At the DFT-r2SCAN level, hexagonal Sc₃Ni₂Al₄ (#174) shows a net magnetization of 0.00 Bohr magnetons per atom.
At the DFT-r2SCAN level, tetragonal MnRh₂TiTe₂ (#122) shows a mass density of 8.04 g cm⁻³, a formation energy with respect to competing phases of -12 meV/atom and an E_coh of 4.57 eV per atom.
At the DFT-r2SCAN level, trigonal Cu₃ScS₃ (#162) shows an average volume per atom of 16.2 Å^3/atom.
At the DFT-r2SCAN level, monoclinic CaO₆ (#12) shows a mass density of 2.43 g cm⁻³ and an E_coh of 3.46 eV per atom.
According to DFT-r2SCAN, orthorhombic BaBe₄O₅ (#35) has a theoretical smallest valence-to-conduction band separation at the same k-point of 3.50 eV.
At the DFT-r2SCAN level, orthorhombic TaAu₂ (#71) shows a net magnetization of 0.00 Bohr magnetons per atom.
At the DFT-r2SCAN level, LiBF4 (P31) shows an average volume per atom of 14.9 Å^3/atom. Experimentally, LiBF4 (P3121) has a volume of 12.67 Å³/atom (200 K, diffraction).
At the PBE+U level, monoclinic Fe₂OBr₄ (#12) shows a maximum local moment m_max of 3.35 μ_B, a μ_0M_s of 0.00 T and a lowest energy among non-FM spin configurations, referenced to FM of -240 meV per magnetic atom.
At the DFT-HSE06 level, orthorhombic ordered YBr₀.₅Cl₂.₅ (#38) shows a theoretical bandgap energy of 4.39 eV.
According to DFT-HSE06, cubic K₃SI (#221) has a theoretical smallest valence-to-conduction band separation at the same k-point of 2.68 eV.
At the DFT-r2SCAN level, rhombohedral Nb₃Mo₂Re₃ (#155) shows a net magnetization of 0.00 Bohr magnetons per atom.
At the r2SCAN+U level, rhombohedral Mn₂CrSbO₆ (#146) shows a maximum local moment m_max of 4.17 μ_B, a μ_0M_s of 0.00 T and a lowest energy among non-FM spin configurations, referenced to FM of -31 meV per magnetic atom. As measured, Mn2CrSbO6 (P21/c) has an ordered moment of 4.8 μB (for Mn, 2 K, neutron powder diffraction).
According to DFT-r2SCAN, orthorhombic Sc₂TiCrC₄ (#71) has a shear modulus G of 146 GPa and a modulus of elasticity of 350 GPa.
At the DFT-r2SCAN level, tetragonal BaCaFe₂O₅ (#83) shows a maximum local moment m_max of 3.54 μ_B, a μ_0M_s of 0.00 T and a lowest energy among non-FM spin configurations, referenced to FM of -277 meV per magnetic atom.
At the DFT-r2SCAN level, NaBF4 (P3121) shows a B0 of 28 GPa.
At the DFT-r2SCAN level, RbPdBr3 (Pm-3m) shows an enthalpy of formation of -1.07 eV per atom.